DFT results

mBEEF gives hexagonal delafossite CuScO2 (at a pressure of 5 GPa) a calculated bandgap of 2.70 eV. Experiment gives CuScO2 (3-layer polytype, R-3m) at ambient pressure an optical gap of 3.88 eV (powder, UV-vis absorption spectra).
LDA gives PtLaSbO6 in P312 ((0001) biaxial strain, ε = -0.8%) a calculated bandgap of 2.56 eV.
HSE12s gives Pd3PtW2 in Pmm2 (at the lattice parameters of Nb2PtPd3) a calculated bandgap of 0.00 eV.
HSE06 gives ZnAgCuGeS4 in I-4 a calculated bandgap of 1.60 eV.